Formula & Space group & System & experiment & Method & Remark & Result \\
\hline
Cd5SeTe4 & I-4 & - & Cd5SeTe4 (alloy, F-43m): band gap = 1.43 eV (photoluminescence) & HSE06@PBE & - & computed E$_{gap}$ 1.4 eV \\
2H-AgInO$_{2}$ & P6$_{3}$/mmc & biaxially strained by -2% in the (0001) plane & unstrained AgInO2 (3-layer polytype, R-3m): highest zone-centre phonon = 614 cm⁻¹ (powder, Raman) & PET-OMAD-S+D3(BJ) (machine-learned potential) & without LO-TO splitting & highest-frequency Γ mode without LO–TO splitting 664 cm^-1 \\